{"formula": "C4H11NO2", "sg": "P21/c", "xc": "r2SCAN+D3(BJ)", "remark": "without LO-TO splitting", "top zone-centre optical mode [cm⁻¹]": 3504}
{"formula": "Ag2CuFeO8P2", "sg": "P-4, #81", "case": "-1.5% uniaxial strain along [001]", "xc": "r2SCAN meta-GGA", "mean ε_trans [%]": 0.340}
{"formula": "AsC2Hf4S", "sg": "P-6m2, #187", "case": "-1% uniaxial strain along [0001]", "xc": "r2SCAN meta-GGA", "atomic volume [Å^3/atom]": 15.2}
{"formula": "ordered Mg0.5Hg0.5S", "sg": "P3m1, #156", "xc": "DFT (PBEsol)", "wavenumber of the lowest-lying optical phonon at the Brillouin zone centre (negative if imaginary) [cm⁻¹]": 44.98}
{"formula": "C3Hf2V2", "sg": "R3m, #160", "xc": "r2SCAN meta-GGA", "average DOS within approximately ±0.2 eV of the Fermi level [states/eV per atom]": 0.461}
{"formula": "Co2Dy6Sn", "sg": "Immm, #71", "xc": "DFT (PBE)", "atomic volume [Å^3/atom]": 25.1}
{"formula": "IrMnPt6", "sg": "I4/mmm, #139", "case": "+2.4% biaxial strain in the (001) plane", "xc": "DFT-LDA", "net magnetization [μB/atom]": 0.00}
{"formula": "ordered Cd0.125Hg0.875Te", "sg": "C2/m, #12", "case": "at 2 GPa", "xc": "PET-MAD-S 1.6 (machine-learned potential)", "atomic volume [Å^3/atom]": 27.4}
{"formula": "O7TaY3", "sg": "Cmcm, #63", "case": "-2% biaxial strain in the (010) plane", "xc": "PET-OMat-S (machine-learned potential)", "elastic strain energy [meV per atom]": 10.75, "average of the two in-plane principal stresses (tension taken as positive) [GPa]": -6.581}
{"formula": "Fe2TaTi5", "sg": "P-4m2, #115", "xc": "EAM (force field)", "atomic volume [Å^3/atom]": 16.3}
{"formula": "dibarium trisilicate", "sg": "P2_1, #4", "case": "+1.5% biaxial strain in the (001) plane", "xc": "DFT (PBEsol)", "elastic strain energy [meV per atom]": 2.105, "average of the two in-plane principal stresses (tension taken as positive) [GPa]": 1.450}
{"formula": "Cl4H2Si2", "sg": "P2_1/c, #14", "xc": "r2SCAN+rVV10", "remark": "doubtful", "electron effective mass [mₑ]": 1.83}
{"formula": "Dy3GeLi3Si2", "sg": "P-62m, #189", "xc": "MACE-MPA-0 (machine-learned potential)", "bulk modulus K [GPa]": 57}
{"formula": "Ga3Al3As2Sb4", "sg": "P3m1", "xc": "PET-OMat-S+D3(BJ) (machine-learned potential)", "c44 [GPa]": 24.17, "ν_H": 0.274, "estimated Vickers hardness (empirical correlation) [GPa]": 4.455, "polycrystalline longitudinal sound velocity [km s⁻¹]": 4.469, "transverse elastic wave velocity in the polycrystal [km s⁻¹]": 2.494, "elastic-constant Debye temperature T_D [K]": 275.4}
{"formula": "FeNiPd2", "sg": "P4/mmm, #123", "xc": "MVS", "net magnetization [μB/atom]": 1.18}
{"formula": "C4H2N2O4", "sg": "P21/c", "case": "at 4.5 GPa", "xc": "HSEsol", "computed band gap [eV]": 3.53}
{"formula": "Cd5Mg2O7", "sg": "Imm2, #44", "xc": "SOGGA", "remark": "doubtful: it includes the strain energy of another functional's geometry", "E_f [eV per atom]": -1.42}
{"formula": "AlB2-type CrB2", "sg": "P6/mmm", "xc": "TM", "average DOS within approximately ±0.2 eV of the Fermi level [states/eV per atom]": 0.649, "average electron speed at the Fermi level [10⁵ m/s]": 3.157, "near-E_F spin polarization [%]": 49.06, "largest local magnetic moment (spin contribution) [Bohr magnetons]": 1.521, "experimental value": "ordered moment 0.5 μB (hexagonal C32 (AlB2-type), single crystal, for Cr, neutron scattering)"}
{"formula": "GaHg2NaO4", "sg": "I-42m, #121", "xc": "MACE-MPA-0 (machine-learned potential)", "bulk modulus K [GPa]": 69}
{"formula": "CrPTe3", "sg": "C2/m, #12", "xc": "rev-vdW-DF2", "E_f [eV per atom]": -0.01}
{"formula": "Mg3HgZn2S6", "sg": "Cm", "xc": "PET-OMAD-S (machine-learned potential)", "wavenumber of the lowest-lying optical phonon at the Brillouin zone centre (negative if imaginary) [cm⁻¹]": 30.19}
{"formula": "Sn2Pb11Si", "sg": "R3m", "xc": "PET-MAD-S 1.6 (machine-learned potential)", "remark": "without LO-TO splitting", "top zone-centre optical mode [cm⁻¹]": 269}
{"formula": "C12H16Cl4N2O6Pt", "sg": "P-1, #2", "case": "at 4 GPa", "xc": "r2SCAN+D3(BJ)", "remark": "without LO-TO splitting", "top zone-centre optical mode [cm⁻¹]": 3672}
{"formula": "MoNi7", "sg": "P-6m2, #187", "case": "-0.5% biaxial strain in the (0001) plane", "xc": "MVS", "average DOS within approximately ±0.2 eV of the Fermi level [states/eV per atom]": 1.069}
{"formula": "C3NbTaW", "sg": "P3m1, #156", "xc": "MACE-MPA-0 (machine-learned potential)", "E_f [eV per atom]": -0.33}
{"formula": "F6InSb", "sg": "R-3, #148", "xc": "DFT (PBEsol)", "atomic volume [Å^3/atom]": 17.2}
{"formula": "C8H6Cl4", "sg": "P-1, #2", "xc": "SevenNet-0+D3(BJ) (machine-learned potential)", "atomic volume [Å^3/atom]": 12.4}
{"formula": "γ-indium monoselenide", "case": "+2.4% biaxial strain in the (10-10) plane", "xc": "CAM-B3LYP", "computed minimum direct energy gap [eV]": 3.368, "experimental value": "unstrained InSe (rhombohedral, R3m): smallest direct gap 1.35 eV"}
{"formula": "AsSiTe2Ti2", "sg": "P-4m2, #115", "xc": "DFT-LDA", "remark": "without LO-TO splitting", "top zone-centre optical mode [cm⁻¹]": 355}
{"formula": "Mg2PbSrTe4", "sg": "P2/m, #10", "xc": "DFT (PBEsol)", "elastic-constant Debye temperature T_D [K]": 211.3}
{"formula": "Mo3IrN", "sg": "Pm-3m", "case": "on the lattice of Cr3IrN", "xc": "PET-OMat-S (machine-learned potential)", "polycrystalline longitudinal sound velocity [km s⁻¹]": 8.478, "transverse elastic wave velocity in the polycrystal [km s⁻¹]": 4.350, "elastic-constant Debye temperature T_D [K]": 650.1}
{"formula": "CuMg2", "sg": "P4/mmm, #123", "xc": "DFT (PBEsol)", "average DOS within approximately ±0.2 eV of the Fermi level [states/eV per atom]": 0.386, "average electron speed at the Fermi level [10⁵ m/s]": 9.257, "ΔE relative to P-3m1 [meV per atom]": -76.33}